When RuAuO3 (Pmmm) is calculated with DFT (PBEsol), the density of states within about 0.2 eV of the Fermi level is 0.415 states/eV per atom.
We ran hybrid DFT (HSE06) on Zr3Mg (Pmmm) (constrained to the Zr3Zn lattice) (remark: doubtful) and found that its mean Fermi velocity is 3.292 10⁵ m/s.
When GaIn4P2As3 (I-4m2) is calculated with DFT (r2SCAN), the electron effective mass is 0.04 m_e.
When TiVW2N4 (Pmm2) is calculated with DFT (PBEsol), the volume is 9.5 Å³/atom.
We ran DFT (r2SCAN) on In4AlN2As3 (R3m) and found that its volume is 21.7 Å³/atom.
When LaRhGa (C2/m) is calculated with DFT (PBEsol), the density of states within about 0.2 eV of the Fermi level is 0.634 states/eV per atom, the Drude plasma energy (mean over directions) is 4.042 eV and the resistivity times mean free path, ρλ (mean over directions) is 14.24 10⁻¹⁶ Ω m².
When AlAsO4 (F-43m) is calculated with LDA+U (remark: doubtful), the hole mass (harmonic mean over directions) is 1.728 m_e.
When TiCoSi (P4/nmm) is calculated with r2SCAN+rVV10, the volume is 13.1 Å³/atom.
When CdSnSe2 (P4/mmm) is calculated with DFT (PBEsol), the bulk modulus is 63 GPa.
We ran DFT (r2SCAN) on Ga2BAlN3P (Pm) and found that its hole mass (harmonic mean over directions) is 0.430 m_e.
When GdScO2 (R-3m) (at 12 GPa) is calculated with DFT (r2SCAN), the lowest optical phonon at the zone centre (negative if imaginary) is 129.8 cm⁻¹.
When KIO3 (R3c) is calculated with DFT (r2SCAN), the volume is 17.8 Å³/atom. In experiments on KIO3 (P1), the volume is 17.78 Å³/atom (diffraction).
We ran DFT (PBEsol) on Tl2SrSnTe4 (I-42m) and found that its volume is 32.5 Å³/atom.
When In7As2Sb5 (R3m) is calculated with DFT (r2SCAN), the bulk modulus is 46 GPa.
We ran DFT (PBEsol) on Cs2TiCl6 (P-3m1) and found that its lowest optical phonon at the zone centre (negative if imaginary) is 42.13 cm⁻¹, its mean electronic relative permittivity is 3.511, its long-wavelength refractive index (mean over directions) is 1.874 and its birefringence (extraordinary less ordinary index) is -0.017.
We ran DFT (r2SCAN) on LaOsSi3 (I4mm) (remark: without LO-TO splitting) and found that its highest zone-center phonon is 390 cm-1.